DFT results

Task: estimate the PBE result for a Sn-for-In substitution (Sn_In) in indium oxyfluoride in Fddd (1/8 substitution).
Answer: lattice constant a 7.221 angstrom, unit-cell parameter b 8.539 angstrom, cell length c 10.41 angstrom, average distance from the dopant site to its 6 nearest neighbors 2.132 angstrom and relative variation of the volume per atom 1.404 %

Task: estimate the HSE06 result for ScInO3 in R32.
Answer: theoretical E_gap 4.47 eV

Q: What does PBE give for KRb3F2Cl2 in Pm (remark: doubtful)?
A: The directional harmonic mean hole mass ⟨1/mh*⟩⁻¹ is 6.529 m_e.

Q: What does PET-OMat-S (machine-learned potential) give for hexagonal zinc sulfide(10-10) (film 13.1 angstroms in thickness)?
A: The surface formation energy is 0.38 J/m^2.

Q: What does PBE give for a Sc-for-Ti substitution (Sc_Ti) in TiSi5C6 in P3m1 (1/4 substitution)?
A: The lattice constant a is 3.143 angstrom, the cell length c is 15.58 angstrom, the average distance from the dopant site to its 4 nearest neighbors is 2.129 angstrom and the relative variation of the volume per atom is 0.923 %.

Task: estimate the PBE result for a N-for-O substitution (N_O) (site 1 of 4) in Ba2LaAg3O7 in Pmmm (14.3% N doping).
Answer: density of states within about 0.4 eV of the Fermi energy 0.444 states/eV per atom

Task: estimate the PBE result for the (11-20) surface of AuPdSn2 in P-3m1 (8.5 Å film).
Answer: electron work function 4.42 eV

Q: What does PBEsol give for AgCoAl(100) in I4mm (film 5.8 angstroms in thickness)?
A: The surface formation energy is 1.93 J/m^2.

Q: What does rev-vdW-DF2 give for LiSbO2 in P4mm?
A: The directional harmonic mean hole mass ⟨1/mh*⟩⁻¹ is 0.970 m_e.

Task: estimate the r2SCAN result for In4GaSb5(100) in Imm2 (film 6.8 angstroms in thickness).
Answer: ionization potential (IP) 4.76 eV

Task: estimate the r²SCAN+SOC result for the (100) face of lautite (CuAsS) (film 16.9 angstroms in thickness).
Answer: ionization potential (IP) 4.38 eV

Task: estimate the LDA result for Ga2TeSe in P63mc.
Answer: enthalpy of formation -0.42 eV atom⁻¹

Task: estimate the LDA result for a (11-20) film of CdZnO2 (approximately 8 Å thick, indexed in the ordered unit cell, with Mg on the outermost Cd sites).
Answer: ionization potential (IP) 5.79 eV

Q: What does RPBE give for neutral H in an interstitial position (H_i) in WMo in Cmme (Mo-rich case, periodic cell with 36 atoms) (remark: doubtful: it includes the strain energy of another functional's geometry)?
A: The E_f is 0.85 eV.

Task: estimate the r2SCAN result for a Si-for-In substitution (Si_In) (site 6 of 6) in In3As2Sb in P1 (1/12 substitution) (remark: doubtful).
Answer: ΔE_sub 1.35 eV

Task: estimate the LDA result for CsTlI3 in Pm-3m.
Answer: theoretical E_gap 0.00 eV

Q: What does LDA give for a (110) film of SnPbS2 (parent-cubic {100} orientation, thickness of about 12 Å, with replacement of the outermost lead by mercury)?
A: The electron work function is 5.14 eV.

Q: What does revPBE give for Co in Fm-3m?
A: The density of states within about 0.2 eV of the Fermi energy is 1.122 states/eV per atom, the average Fermi velocity is 3.845 10⁵ m/s, the spin polarization near the Fermi level is -73.61 % and the max. atomic spin moment ms is 1.634 μB.
Experiment gives Co (cubic close-packed (fcc), nanocrystalline, Fm-3m) an ordered moment of 1.8 μB (film, 21.6 nm, for Co, 300 K, SQUID magnetometry).

Q: What does PBE give for a neutral vacant Cd site (Va_Cd) in CdZnSeTe in R3m (periodic cell with 28 atoms) (remark: doubtful: the moment doesn't fit the electron count, so bands are partly filled on this k-mesh)?
A: The net magnetic moment of the simulation cell (spin only) is 0.584 μB and the max. atomic spin moment ms is 0.081 μB.

Q: What does LDA (VWN) give for anti-NiAs-type niobium nitride(11-20) (film 8.9 angstroms in thickness)?
A: The theoretical E_gap is 0.00 eV.
Experiment gives bulk NbN (δ, cubic, Fm-3m) a band gap of 0 eV (a metal, no gap).

Task: estimate the LDA result for a sheet of GeBi2Te4 in R-3m (2 layers).
Answer: ionization potential (IP) 5.11 eV

Task: estimate the LDA result for a (10-10) film of CsY (approx. thickness 8 Å, K instead of the outermost Cs).
Answer: electron work function 2.52 eV

Task: estimate the PBEsol result for tetragonal tungsten disilicide(110) in I4/mmm (film 6.8 angstroms in thickness).
Answer: surface formation energy 2.53 J/m^2

Task: estimate the PBE result for Al4As3Sb(010) in Cm (film 10.4 angstroms in thickness).
Answer: average distance from each atom to its closest neighbor 2.490 angstrom, film thickness (nucleus to nucleus) 9.192 angstrom and min. internuclear distance 2.438 angstrom